Computed values

In2GaAlO6 [P-6m2]
functional: MACE-MPA-0 (machine-learned potential)
remark: without LO-TO splitting
top optical phonon: 685 cm⁻¹

vacancy-ordered double perovskite Cs2PtI6
functional: GGA-PBE
volume: 45 Å³ per atom
lab value: volume 38.59 Å³/atom (diffraction)

CsY2CAs [P4mm, #99], +1% biaxial (001) strain at constant perpendicular cell length
functional: PET-MAD-S 1.6 (machine-learned potential)
energy relative to the unstrained cell: 2.303 meV/atom
mean in-plane stress, positive in tension: 1.038 GPa

CaMgPt6O8 [Pm-3, #200], biaxially strained by +1% in the (110) plane
functional: GGA-PBE
energy relative to the unstrained cell: 1.206 meV/atom
mean in-plane stress, positive in tension: 1.600 GPa

HfZrCSe [R3m, #160], biaxially strained by +1.2% in the (0001) plane
functional: WC
energy relative to the unstrained cell: 4.557 meV/atom
mean in-plane stress, positive in tension: 3.727 GPa

BaAlSiH [P3m1, #156]
functional: GGA-PBE
lowest optical phonon at the zone centre (negative if imaginary): 136.5 cm⁻¹

CuC2N2Se2 [P-1, #2], in the CuC2N2S2 lattice
functional: PBE+D3(BJ)
mean distance to the nearest neighbour: 1.447 Å
mean distance from the Se site to its first shell of neighbours: 1.787 Å

FeB [Cmcm, #63]
functional: GGA-PBE
volume: 8 Å³ per atom
lab value: FeB (Pnma): volume 8.23 Å³/atom (300 K, diffraction)

CdZn4Se5 [I-4m2, #119], biaxially strained by -2.4% in the (001) plane
functional: GGA-PBE
volume: 24 Å³ per atom

Ca2H3PO6 [P-62m, #189], +3.6% axial strain in the [0001] direction
functional: GGA-PBEsol
calculated smallest direct gap: 1.381 eV

SnO, sheet, +4% uniaxial strain in its plane, at right angles to a shortest lattice vector
functional: WC
electron affinity: 3.0 eV

WMo3S8 [Pmm2, #25], biaxially strained by +1.2% in the (010) plane
functional: PBE+D3(BJ)
remark: doubtful
mean electron mass: 0.73 electron masses

C15 ZrNi2
functional: GGA-PBEsol
volume: 14 Å³ per atom
lab value: volume 13.78 Å³/atom (diffraction)

pyrochroite H2MnO2 [P-3m1]
functional: HSE
remark: not the ground state
largest spin moment on one atom: 4.598 μB
lab value: ordered moment 4.95 μB (for Mn, at a low temperature)

FeCo3PtNi3 [Pmm2], +1.2% uniaxial strain along [010]
functional: MACE-MPA-0 (machine-learned potential)
volume: 12 Å³ per atom

CuTaO3 [R-3c, #167]
functional: SevenNet-l3i5+D3(BJ) (machine-learned potential)
volume: 11 Å³ per atom

BaCaTi2O6 [P4/mmm], +2% uniaxial strain along [001]
functional: GGA-PBE
volume: 12 Å³ per atom

Mg2CaHgO4 [R3m, #160], pressure: 20 GPa
functional: PBE+D3(BJ)
change in volume: -10.99 %

Mg3ZnO4 [C2/m, #12], +6.75% shear deformation between [100] and [010]
functional: GGA-PBEsol
mean distance to the nearest neighbour: 2.047 Å
shortest distance from O to its first shell of neighbours: 2.041 Å
longest distance from O to its first shell of neighbours: 2.227 Å

YAlS3 [Pm-3m, #221], pressure: 2.5 GPa
functional: SCAN
remark: doubtful
density of states within about 0.2 eV of the Fermi level: 0.059 states/eV per atom

InGaS3 [P6_3/mmc, #194]
functional: r²SCAN
mean electron mass: 0.07 electron masses

MnAl4 [Im-3m, #229]
functional: GGA-PBE
volume: 18 Å³ per atom

ZnHgSSe [P3m1], at 1.5 GPa
functional: r²SCAN
hole mass (harmonic mean over directions): 0.216 m_e

AlB3N2As2 [R3m, #160]
functional: DFT-LDA
calculated band gap: 0.0 eV

MnFePt6 [Fm-3m, #225]
functional: GGA-PBEsol
remark: not the ground state
density of states within about 0.2 eV of the Fermi level: 0.848 states/eV per atom
largest spin moment on one atom: 3.663 μB

CsPbBr3 [Amm2, #38], +1.2% axial strain in the [010] direction
functional: DFT-LDA
calculated smallest direct gap: 1.556 eV

Fe2CoPt [P4mm, #99]
functional: GGA-PBEsol
net moment: 1.9 μB per atom

Mo4GaCP2 [P-3m1, #164]
functional: GGA-PBEsol
density of states within about 0.2 eV of the Fermi level: 0.669 states/eV per atom

La2ScAlO6 [P4/mmm], at 10 GPa
functional: PET-OMAD-S (machine-learned potential)
volume: 11 Å³ per atom

FeCo2NiB2 [Fmm2], -2% biaxial strain in the (100) plane
functional: GGA-PBEsol
volume: 8 Å³ per atom

AlB3N2P2 [P-6m2]
functional: r²SCAN+rVV10
remark: doubtful: it includes the strain energy of another functional's geometry
energy of formation: -0.2 eV per atom

YAl3Ga2N6 [P3m1, #156]
functional: HSE
calculated smallest direct gap: 2.219 eV